Computed values

CoPtAl2 (P4/mmm, #123) by GGA-PBE => lowest q = 0 optical phonon frequency ν_opt (minus sign if imaginary) 117.4 cm⁻¹
FePdB2 (I-4m2), on the lattice of FeCoB2 by GGA-PBEsol => computed electronic band gap 0.00 eV
ZrN (P63/mmc), -1.5% biaxial strain in the (0001) plane, other dimensions held by CHGNet 0.3.0 (machine-learned potential) (remark: without LO-TO splitting) => highest optical phonon frequency at Γ 440 cm⁻¹
HgCdSeTe (R3m, #160), with the lattice vectors of HgZnSeTe by DFT-LDA (remark: without LO-TO splitting) => highest optical phonon frequency at Γ 206 cm⁻¹
KH (Fm-3m) by HSE06 hybrid DFT => computed electronic band gap 4.52 eV
SnSeTe (R3m, #160), with the lattice vectors of MoSeTe by rev-vdW-DF2 => lowest q = 0 optical phonon frequency ν_opt (minus sign if imaginary) 59.08 cm⁻¹
RuS2 (Pa-3), on the lattice of RuSe2 by GGA-PBEsol (remark: without LO-TO splitting) => highest optical phonon frequency at Γ 333 cm⁻¹
MnPbO4 (Cmmm, #65) by LDA+U => largest single-site spin moment (m_max) 3.009 Bohr magnetons
InBi (P4/nmm, #129), -2.4% [001] uniaxial strain by PBE+D3(BJ) (remark: doubtful: the pseudopotential, basis or grid may have caused an error; without LO-TO splitting) => highest optical phonon frequency at Γ 123 cm⁻¹
V3Fe3Co2 (P-4m2, #115), +1% equibiaxial strain in (001), other strain components zero by GGA-PBEsol (remark: doubtful) => total magnetic moment per atom 1.04 μ_B/atom
ScGaAl2N4 (P4mm, #99), -3% [100] uniaxial strain by GGA-PBE => computed minimum vertical band gap 0.597 eV
beta-CuI (P-3m1, #164) by DFT-LDA => cell volume per atom 24.8 Å3/atom; vs lab value: CuI (F-43m): volume 29.08 Å³/atom (diffraction)
t-HfO2 by GW (G0W0@PBE) => computed electronic band gap 6.25 eV; vs lab value: HfO2 (monoclinic, P21/c): band gap 5.7 eV
CuPt-ordered InGaSb2, -1.5% (0001) biaxial strain by GGA-PBE (remark: without LO-TO splitting) => highest optical phonon frequency at Γ 199 cm⁻¹
Li2TaVO6 (P4/m) by BLYP+U (remark: doubtful) => reciprocal of the direction-averaged inverse hole effective mass 1.934 m₀
open-framework Si (Si24) by GGA-PBE => computed electronic band gap 0.51 eV; vs lab value: band gap 1.29 eV (powder, optical absorption edge)
tetragonal BiOBr (P4/nmm), +0.75% uniaxial strain along [100] by r2SCAN+D4 => effective mass of electrons 0.36 m₀
Pb3Ge3WO12 (R3, #146) by GGA-PBE => computed minimum vertical band gap 3.699 eV
Cs2MgH2F2 (I4/mmm, #139), -1.5% [001] uniaxial strain by HSE06@PBE => computed minimum vertical band gap 5.009 eV
zinc-blende BeSe (F-43m), +2% uniaxial strain along [110], other dimensions held by DFT-LDA => elastic strain energy 3.112 meV atom⁻¹, stress along the uniaxial loading direction (positive for tension) 3.170 GPa
rock salt ScP, pressure: 12 GPa by GGA-PBE (remark: without LO-TO splitting) => highest optical phonon frequency at Γ 366 cm⁻¹
Ba2PbSnO6 (Fm-3m, #225) by RPBE (remark: without LO-TO splitting) => highest optical phonon frequency at Γ 629 cm⁻¹
HfMoN2 (P-6m2, #187), +2% (0001) biaxial strain by GGA-PBEsol => ε⊥ (normal to the (0001) plane) -1.629 %
InGa2PAs2 (Imm2, #44), -2% (001) biaxial strain by PET-OMAD-S+D3(BJ) (machine-learned potential) => cell volume per atom 22.4 Å3/atom
SrAl2SnO6 (R32) by PW91 (remark: doubtful: it includes the strain energy of another functional's geometry) => E_f -2.52 eV/atom
ZrSiO4 (P2/c, #13) by GGA-PBEsol => mean distance between the silicon site and the 6 closest atoms 1.827 Å
Sc2InGaN4 (P2/m) by SevenNet-l3i5 (machine-learned potential) => cell volume per atom 11.5 Å3/atom
ZrHf2TiS8 (C222, #21) by GGA-PBE => cell volume per atom 23.1 Å3/atom
In3AsSb2 (I-4m2, #119), +1.5% equibiaxial strain in (100), other strain components zero by GGA-PBE => computed electronic band gap 0.00 eV
PtPb4C4Sn (P3m1) by AM05 (remark: doubtful: it includes the strain energy of another functional's geometry) => E_f 1.18 eV/atom
hexagonal ReB2 (P63/mmc), -1% uniaxial strain along [1-100] by PET-OMat-S (machine-learned potential) => lowest q = 0 optical phonon frequency ν_opt (minus sign if imaginary) 150.3 cm⁻¹
Cd3ZnS4 (P-43m, #215) by GGA-PBE => computed electronic band gap 1.42 eV